[PBEsol] FePdNi intermetallic (space group Imm2), (010) slab, 8.8 Å thin film: specific surface energy = 2.45 J/m^2
[PBE+D3(BJ)] ordered W₀.₅Mo₀.₅S₀.₅Te₁.₅ (space group Cm), atomically thin sheet, 3L: mean nearest-neighbor separation = 2.564 Å, distance between the outermost atomic planes = 17.30 Å, mean interlayer distance = 6.766 Å
[PBEsol] LiMg2Ag (space group Fm-3m), (110) surface, 7.1 Å film: near-Fermi-level density of states (DOS, window half-width ≈ 0.2 eV) = 0.519 states/eV per atom
[vdW-DF2] WGeSi (space group Cmmm), (100) surface, 4.7 Å film: electron work function = 4.82 eV
[MACE-MPA-0 (machine-learned potential)] Mg4CoO5 (space group R-3m): C44 = 91.04 GPa, ν (Hill average) = 0.235
[PBE+D3(BJ)] MoSeTe (space group Cm), atomically thin sheet, 1 monolayer: E_form = -0.36 eV atom⁻¹
[r²SCAN] ordered MoGe₀.₅Si₁.₅ (space group Amm2), (010) slab, 6.8 Å thin film: electron work function = 4.19 eV
[LDA] ordered Si₀.₅Ge₀.₂₅Sn₀.₂₅ (space group P3m1), substitutional In impurity at the Si site (In_Si) (next to 1 Ge and 3 Sn), 5.56% In-doped: near-Fermi-level density of states (DOS, window half-width ≈ 0.4 eV) = 0.114 states/eV per atom
[LDA] Sn₂Si₂CGe₃ (space group Pmm2), substitutional Ga impurity at the Sn site (Ga_Sn) (next to 2 C), 25% Ga-doped: near-Fermi-level density of states (DOS, window half-width ≈ 0.4 eV) = 0.170 states/eV per atom
[PBEsol] MgSiO₃ (space group C2/m): hole eff. mass (directional harmonic avg.) = 2.507 m0, Hill shear modulus = 84.72 GPa, E_VRH = 210.6 GPa, ν (Hill average) = 0.243, longitudinal wave velocity of the polycrystalline aggregate = 8.663 km/s; vs experimental value: MgSiO3 (Pbca): Poisson's ratio 0.215 (295 K, Voigt-Reuss-Hill average of measured elastic constants); MgSiO3 (enstatite, orthorhombic pyroxene): shear modulus 75.7 GPa (298 K, isotropic average); MgSiO3 (perovskite, Pnma): longitudinal speed of sound 10.94 km/s (298 K); MgSiO3 (phase not stated): Young's modulus 90 GPa (ceramic)
[r²SCAN+D4] ordered Hg₀.₄Zn₀.₆S (space group Cm), substitutional N impurity at the S site (N_S) (site 2 of 5), substitution level 1/15 (remark: doubtful: it includes the strain energy of another functional's geometry): energy of substitution = 3.43 eV
[AM05] In6As3SbP2 (space group P31m), (10-10) surface, 19.3 Å film: VBM depth below vacuum = 4.72 eV